First-principles data

PBE+D3(BJ) gives a two-dimensional (2D) nanosheet of MoSTe (two layers, parallel, Te over S) (remark: doubtful) a valence band maximum below the vacuum level of 5.9 eV.
GFN1-xTB (tight binding) gives wurtzite AsGa a volume of 24 Å³/atom. When AsGa (F-43m) is measured, the volume is 22.59 Å³/atom (diffraction).
PBE predicts that BaCa₂Cl₂N₂Sr (R3m, #160) (1 + 1 superlattice) has a volume of 22 Å³/atom.
LDA gives C₄MoSi₂W (P3m1, #156) (1 + 1 superlattice) a ρ of 7.067 g/cm3, an average nearest-neighbor distance ⟨d_NN⟩ of 1.914 Å, an a-axis lattice constant of 3.069 Å, a length of lattice vector c of 11.06 Å, an avg. distance from Mo to its 4 NNs of 2.025 Å and an avg. distance from W to its 4 NNs of 2.025 Å.
PBE predicts that AgLiO₂Pd (Imm2, #44) has a hole conductivity effective mass (directional harmonic mean) of 0.790 mₑ.
LAK predicts that A15 Nb3Al (Pm-3n) has a calculated E_g of 0.0 eV. In experiments on it, the band gap is 0 eV (a metal, no gap).
PBE gives AuTi (P-3m1, #164) (4 + 4 superlattice) a ρ of 11.47 g/cm3, an average nearest-neighbor distance ⟨d_NN⟩ of 2.843 Å, an a-axis lattice constant of 2.960 Å, a length of lattice vector c of 18.67 Å, an avg. distance from Au to its 12 NNs of 2.953 Å and an avg. distance from Ti to its 12 NNs of 2.901 Å.
PBEsol predicts that AgAuY2O4 (P-6m2) has a heat of formation of -2.3 eV atom⁻¹.
MS2 gives a two-dimensional (2D) nanosheet of BiSbSe₃ (two layers, turned 180°, Se over a deeper Se) (remark: doubtful) an E_vac − E_CBM of 4.9 eV.
HSE06 gives a two-dimensional (2D) nanosheet of PbSe (two layers, turned 180°, Pb over Pb) (remark: doubtful) a valence band maximum below the vacuum level of 6.4 eV.
rev-vdW-DF2 predicts that Ge₂SSe₃Sn₂ (Pm, #6) (4 + 4 superlattice) has a ρ of 5.432 g/cm3, an average nearest-neighbor distance ⟨d_NN⟩ of 2.623 Å, an a-axis lattice constant of 4.416 Å, a cell parameter along the b axis of 3.997 Å, a length of lattice vector c of 22.57 Å and a lattice angle β of the conventional cell of 90.19 °.
rVV10 predicts that NbS₃Se₂Ta₂Te₃W (P3m1, #156) (2 + 2 superlattice) has a heat of formation of -0.6 eV atom⁻¹.
HSEsol predicts that a two-dimensional (2D) nanosheet of Bi₂Te₃ (two layers, parallel, Te over Te) has an E_vac − E_CBM of 4.4 eV.
WC predicts that FeLi₄O₄Zn (P-3m1, #164) (1 + 1 superlattice) has an average DOS within approximately ±0.4 eV of the Fermi level of 0.174 states/eV per atom, a spin polarisation in the vicinity of the Fermi level of -100 % and a largest local spin magnetic moment μ_spin of 3.526 μB.
PBEsol gives TiCrN2 (P4/mmm) (1 + 1 superlattice) a ρ of 5.953 g/cm3, an average nearest-neighbor distance ⟨d_NN⟩ of 2.065 Å, an a-axis lattice constant of 2.939 Å, a length of lattice vector c of 4.130 Å, an avg. distance from Ti to its 6 NNs of 2.074 Å and an avg. distance from Cr to its 6 NNs of 2.074 Å.
PBE gives C₂N₂Ta₂TiW (P3m1, #156) (1 + 1 superlattice) an average DOS within approximately ±0.4 eV of the Fermi level of 0.401 states/eV per atom.
HSE03 predicts that ZrSnS4 (P2/m) has a calculated E_g of 0.3 eV.
PBEsol gives C₂Ge₂NbSiSn₂ (P3m1, #156) (1 + 1 superlattice) a ρ of 5.852 g/cm3, an average nearest-neighbor distance ⟨d_NN⟩ of 2.152 Å, an a-axis lattice constant of 3.624 Å, a length of lattice vector c of 13.16 Å, an average nearest-neighbor distance for silicon atoms of 1.875 Å and an average nearest-neighbor distance for niobium atoms of 2.075 Å.
PBE+D3(BJ) gives a two-dimensional (2D) nanosheet of BiSbSeTe₂ (remark: doubtful) an E_vac − E_CBM of 4.3 eV.
PBE gives AlGaN₂ (P3m1, #156) (4 + 4 superlattice) an electron effective mass of 0.27 mₑ.
PBE gives Bi₃La₂SbY₂ (Pmm2, #25) (2 + 2 superlattice) a ρ of 7.388 g/cm3, an average nearest-neighbor distance ⟨d_NN⟩ of 3.186 Å, an a-axis lattice constant of 6.486 Å, a cell parameter along the b axis of 9.161 Å, a length of lattice vector c of 9.111 Å and an avg. distance from La to its 6 NNs of 3.275 Å.
HSE06 gives GeS₂Se₂Sn (P3m1, #156) (1 + 1 superlattice) a calculated E_g of 0.7 eV.
PBE0@PBE predicts that a two-dimensional (2D) nanosheet of HSi₃ (two layers, parallel, H over Si) has an E_vac − E_CBM of 3.1 eV.
r²SCAN+D3(BJ) predicts that a two-dimensional (2D) nanosheet of GaInS₂ (two layers, turned 180°, S over Ga) (remark: doubtful) has an E_vac − E_CBM of 4.0 eV.
LDA gives AgAlCuPt (P4/mmm, #123) (1 + 1 superlattice) a volume of 14 Å³/atom.
PBEsol gives TaNbGa6 (Cmmm) (1 + 1 superlattice) (remark: doubtful: it includes the strain energy of another functional's geometry) a heat of formation of -0.3 eV atom⁻¹.
PBE predicts that a two-dimensional (2D) nanosheet of HfSTe (two layers, turned 180°, Te over Te) has an average DOS within approximately ±0.2 eV of the Fermi level of 0.227 states/eV per atom.
PBE predicts that Pb₂SSeSn₂Te₂ (Pm, #6) (2 + 2 superlattice) (remark: doubtful: the cells may differ in a second way, such as a distortion that only some of them made, so their differences needn't come from the stated change) has an average nearest-neighbor distance ⟨d_NN⟩ of 2.968 Å, a lattice angle β of the conventional cell of 90.86 °, an avg. distance from S to its 6 NNs of 3.043 Å and an avg. distance from Se to its 6 NNs of 3.082 Å.
PET-MAD-S 1.6+D3(BJ) (machine-learned potential) gives a two-dimensional (2D) nanosheet of HfSSe (two layers, parallel, S over Hf) an interlayer binding energy of the bilayer of 0.325 J m-2.
PBE+D3(BJ) predicts that a sheet of BiSbSe2Te (two layers, parallel, Se over Te) has a valence band maximum below the vacuum level of 5.3 eV.
LDA predicts that MoWGe2Si2 (P4mm) (2 + 2 superlattice) has a heat of formation of -0.3 eV atom⁻¹.
PBEsol predicts that Heusler AlFe₂V has an a-axis lattice constant of 5.637 Å, a ρ of 7.030 g/cm3, an average nearest-neighbor distance ⟨d_NN⟩ of 2.441 Å and an avg. distance from V to its 8 NNs of 2.441 Å. When AlFe2V (Fm-3m) is measured, a = 5.763 Å (powder X-ray diffraction).